According to PBE, CdSiO3 (space group P21/c) has an a-axis lattice constant of 7.071 Å, a unit cell dimension b of 7.359 Å, a c-axis lattice parameter of 15.314 Å and an interaxial angle β of 95.23 deg. As measured, it has a = 6.946, b = 7.256, c = 15.07 Å (on the paper's own axes).

According to OFR2, Ta4AlC3 MAX phase has an atomic volume of 12.7 Å3/atom. Experimentally, it has a volume of 12.64 Å³/atom (293 K, diffraction).

At the PBE0 level, YbCl2 (space group Pbca) shows a calculated Eg (direct) of 4.14 eV.

According to vdW-DF-cx, CoSb3 (space group Im-3) has a longitudinal sound speed of 4.78 km s⁻¹, a vT of 2.83 km s⁻¹ and a Debye temp. of 328 K. As measured, it has a longitudinal speed of sound of 4623 m/s, or 4.623 km/s (skutterudite, 298 K), a transverse speed of sound of 2788 m/s, or 2.788 km/s (skutterudite, 298 K) and a Debye temperature of 307 K (from the speed of sound).

At the rev-vdW-DF2 level, rock-salt BaO shows a C33 of 133 GPa, a C44 of 34.3 GPa and a C66 of 34.3 GPa. In the lab, it shows a C44 of 34 GPa (single crystal, single-crystal ultrasonics).

According to AM05, Ag8SnSe6 (space group Pmn21) (remark: it relaxed far from the starting structure) has an a-axis lattice constant of 7.966 Å, a unit cell dimension b of 7.733 Å and a c-axis lattice parameter of 10.963 Å. In the lab, it shows a = 11.07 Å (β', 298 K, on the paper's own axes).

At the AFQMC level, orthorhombic BaI2 (space group Pnma) (structure from r2SCAN with the rVV10 vdW correction) shows a cohesive energy (Ec) of 3.68 eV atom⁻¹. In experiments on BaI2 (Pnma), the cohesive energy is 237 kcal/mol.

At the B3LYP level, Pt (space group Fm-3m) shows an a-axis lattice constant of 4.009 Å. Measurements on it find a = 3.931 Å (fcc, 298 K).

At the r2SCANh level, zinc-blende BAs shows a static εr of 9.0.

According to PBE0, cubic ScN has a calculated Eg (direct) of 2.65 eV. Measurements on it find a smallest direct gap of 2.1 eV (rock-salt).

According to r2SCAN+D3, A15 Mo3Al has a heat of formation of -0.26 eV atom⁻¹.

At the PBE level, spinel CoCr2O4 (space group Fd-3m) shows a static εr of 17.4.

At the PBE0 level, B2 CsBr shows a Debye temp. of 127 K. As measured, it has a Debye temperature of 136.7 K (CsCl type, single crystal, 298 K, from elastic constants, Hill average of single-crystal constants, ultrasonic pulse).

According to G0W0 from r2SCAN, plus r2SCAN's shift by spin-orbit coupling, KBaB5O9 (space group P21/c) (using the r²SCAN-relaxed structure) has a calculated Eg (direct) of 8.24 eV.

At the HSE06 level, BaNiF4 (space group Cmc21) (geometry: r2SCAN+U) (remark: on the structure from r²SCAN+U, of the electrons alone, at long wavelengths) shows a n of 1.55 and a n_max − n_min of 0.0396.

According to revPBE, tetragonal BiOI (space group P4/nmm) (remark: it relaxed far from the starting structure) has an a-axis lattice constant of 4.061 Å and a c-axis lattice parameter of 12.343 Å. Experimentally, it has a = 3.984, c = 9.128 Å (tetragonal).

At the r2SCAN level, half-Heusler MnPtSn (space group F-43m) shows a spin moment per Mn atom of 4.08 μ_B. In the lab, it shows an ordered moment of 3.52 μB (cubic half-Heusler, for Mn, 2 K, powder neutron diffraction).

According to AM05, Heusler Ni2VSn (space group Fm-3m) has a spin moment per V atom of 0.78 μ_B.

According to r2SCAN+rVV10, rock-salt YbSe (space group Fm-3m) has a cohesive energy (Ec) of 4.77 eV atom⁻¹.

At the HSE06 level, CsCl-type ScIr shows an atomic volume of 16.5 Å3/atom. Experiment gives ScIr (Pm-3m) a volume of 16.48 Å³/atom (diffraction).

According to rVV10, C15 ZrCr2 (space group Fd-3m) has a polycrystalline shear modulus G of 57.3 GPa, a polycrystalline Young's modulus E of 156 GPa, an effective isotropic Poisson ratio of 0.357, a C11 of 252 GPa, a C12 of 146 GPa and a C13 of 146 GPa.

According to RPBE, B1 LiBr has a C33 of 32.7 GPa, a C44 of 18.0 GPa and a C66 of 18.0 GPa. When it is measured, the C44 is 19.1 GPa (single crystal, 298 K).

At the PBE level, spinel ZnCr2O4 shows an ε_inf of 6.05.

At the optB88-vdW level, GdFeO3 (space group Pnma) shows a spin moment per Gd atom of 6.79 μ_B and a spin moment per Fe atom of 3.51 μ_B.

At the B3LYP level, Be3Mn4Si3O12S (space group P-43n) shows a bulk elastic modulus of 118 GPa. As measured, it has a bulk modulus of 111 GPa (helvite, single crystal, single-crystal compression).

At the r2SCAN0 level, ScAg2 (space group I4/mmm) shows an a-axis lattice constant of 3.525 Å and a c-axis lattice parameter of 8.942 Å. Experimentally, it has a = 3.519, c = 8.992 Å (MoSi2 type).

At the vdW-DF3-opt2 level, Ba3InS4Cl (space group I4/mcm) shows an atomic volume of 27.6 Å3/atom. As measured, it has a volume of 27.93 Å³/atom (296 K, diffraction).

At the revPBE+D3 level, zinc-blende InSb (space group F-43m) (remark: without LO-TO splitting) shows a maximum zone-center phonon frequency (no LO-TO splitting) of 177 cm⁻¹. Experiment gives it a highest zone-centre phonon of 179.6 cm⁻¹ (zincblende, 300 K, polarized micro-Raman).

At the r2SCANh level, rhombohedral GeTe shows a calculated band gap of 0.84 eV. In experiments on it, the optical gap is 0.8 eV (crystalline, approximate absorption edge, probably Burstein-shifted above the true gap).

At the rVV10 level, Fe2Ge3 (space group P-4c2) shows a spin moment per Fe atom of 0.40 μ_B.

At the r2SCANh level, Ba2GdInTe5 (space group Cmc21) shows a spin moment per Gd atom of 7.05 μ_B.

According to r2SCAN+D4, chalcopyrite ZnSnP2 has an atomic volume of 22.4 Å3/atom.